{"compound": "Ta2O5", "space_group": "Pmm2", "method": "revTPSS", "calculated minimum direct band gap [eV]": 2.716, "experimental value": "Ta2O5 (Amm2): band gap 4.0 eV (powder, diffuse reflectance)"}
{"compound": "wurtzite AlSb", "space_group": "P63mc", "method": "DFT-r2SCAN", "calculated minimum direct band gap [eV]": 1.378, "experimental value": "AlSb (F-43m): smallest direct gap 2.22 eV (300 K)"}
{"compound": "Zn6SSe5", "space_group": "Cm", "method": "DFT (LDA)", "calculated minimum direct band gap [eV]": 1.327}
{"compound": "Ga5Al2SbAs6", "space_group": "R3m", "system": "pressurized to 8 GPa", "method": "DFT-PBEsol", "calculated minimum direct band gap [eV]": 0.191}